Hg₅CdS₃Te₃ (space group P3m1) by Stillinger-Weber (force field) → elastic stiffness constant C44 17.13 GPa, Poisson's ratio (Voigt–Reuss–Hill average) 0.346, longitudinal wave velocity of the polycrystalline aggregate 3.134 km s⁻¹, shear sound speed (polycrystalline) 1.521 km s⁻¹, Debye temperature derived from elastic moduli 165.5 K
TiHfCN (space group P3m1) by PET-MAD-S 1.6 (machine-learned potential) → elastic stiffness constant C44 100.5 GPa, Poisson's ratio (Voigt–Reuss–Hill average) 0.250, longitudinal wave velocity of the polycrystalline aggregate 6.648 km s⁻¹, shear sound speed (polycrystalline) 3.837 km s⁻¹, Debye temperature derived from elastic moduli 570.9 K [lab value: TiHfCN (alloy, Fm-3m): Poisson's ratio = 0.21 (sound velocity)]
ordered PbS₀.₅Se₀.₅ (space group P3m1) by PBEsol → elastic stiffness constant C44 11.85 GPa
ZnGeN₂ (space group P3m1) by PBEsol → elastic stiffness constant C44 66.39 GPa, Poisson's ratio (Voigt–Reuss–Hill average) 0.287, longitudinal wave velocity of the polycrystalline aggregate 6.691 km s⁻¹, shear sound speed (polycrystalline) 3.660 km s⁻¹, Debye temperature derived from elastic moduli 538.0 K
SrAs2O6 (space group P-31m), on the lattice of CaAs2O6 by PET-OMat-S (machine-learned potential) → elastic stiffness constant C44 65.64 GPa, Poisson's ratio (Voigt–Reuss–Hill average) 0.304, longitudinal wave velocity of the polycrystalline aggregate 6.919 km s⁻¹, shear sound speed (polycrystalline) 3.668 km s⁻¹, Debye temperature derived from elastic moduli 533.2 K
Ag2Co3 (space group R-3m) by MACE-MPA-0 (machine-learned potential) → elastic stiffness constant C44 22.13 GPa, Poisson's ratio (Voigt–Reuss–Hill average) 0.354, longitudinal wave velocity of the polycrystalline aggregate 4.394 km s⁻¹, shear sound speed (polycrystalline) 2.091 km s⁻¹, Debye temperature derived from elastic moduli 291.2 K
MnVP2 (space group P-3m1) by PET-OMat-S (machine-learned potential) → elastic stiffness constant C44 202.3 GPa, Poisson's ratio (Voigt–Reuss–Hill average) 0.238, longitudinal wave velocity of the polycrystalline aggregate 7.027 km s⁻¹, shear sound speed (polycrystalline) 4.119 km s⁻¹, Debye temperature derived from elastic moduli 581.6 K
WVB₄ (space group P6̄m2) by PET-OMat-S (machine-learned potential) → elastic stiffness constant C44 219.6 GPa
SnGe2N4 (space group R3m) by PET-MAD-S 1.6 (machine-learned potential) → elastic stiffness constant C44 118.6 GPa
NaCl-type InAs by r2SCAN → elastic stiffness constant C44 22.43 GPa, Poisson's ratio (Voigt–Reuss–Hill average) 0.304, longitudinal wave velocity of the polycrystalline aggregate 4.101 km s⁻¹, shear sound speed (polycrystalline) 2.174 km s⁻¹, Debye temperature derived from elastic moduli 254.4 K [lab value: InAs (F-43m): Poisson's ratio = 0.28 (polycrystal), longitudinal speed of sound = 4.28 km/s, transverse speed of sound = 2.35 km/s, Debye temperature = 249 K (bulk value)]
Al₂AgCu₂ (space group R3̄m) by EAM (force field) → elastic stiffness constant C44 27.32 GPa, Poisson's ratio (Voigt–Reuss–Hill average) 0.370, longitudinal wave velocity of the polycrystalline aggregate 4.822 km s⁻¹, shear sound speed (polycrystalline) 2.187 km s⁻¹, Debye temperature derived from elastic moduli 297.8 K
Cd6SSe2Te3 (space group P3m1) by PET-OMat-S (machine-learned potential) → elastic stiffness constant C44 12.19 GPa, Poisson's ratio (Voigt–Reuss–Hill average) 0.341, longitudinal wave velocity of the polycrystalline aggregate 3.313 km s⁻¹, shear sound speed (polycrystalline) 1.628 km s⁻¹, Debye temperature derived from elastic moduli 170.8 K
ordered InP₀.₅As₀.₅ (space group P3m1) by LDA (remark: doubtful) → elastic stiffness constant C44 25.16 GPa, Poisson's ratio (Voigt–Reuss–Hill average) 0.311, estimated Vickers hardness (empirical correlation) 3.948 GPa, longitudinal wave velocity of the polycrystalline aggregate 4.221 km s⁻¹, shear sound speed (polycrystalline) 2.210 km s⁻¹, Debye temperature derived from elastic moduli 248.4 K
HgCdBr₂I₂ (space group P4̄m2) by PET-OMAD-S+D3(BJ) (machine-learned potential) → elastic stiffness constant C44 6.97 GPa
TiNbCP (space group R3m) by PET-OMat-S (machine-learned potential) → elastic stiffness constant C44 131.9 GPa, Poisson's ratio (Voigt–Reuss–Hill average) 0.255, longitudinal wave velocity of the polycrystalline aggregate 7.734 km s⁻¹, shear sound speed (polycrystalline) 4.436 km s⁻¹, Debye temperature derived from elastic moduli 618.1 K
AgCuCl₂ (space group P4/mmm) by PBE → elastic stiffness constant C44 7.12 GPa, Poisson's ratio (Voigt–Reuss–Hill average) 0.442, longitudinal wave velocity of the polycrystalline aggregate 3.306 km s⁻¹, shear sound speed (polycrystalline) 1.064 km s⁻¹, Debye temperature derived from elastic moduli 133.4 K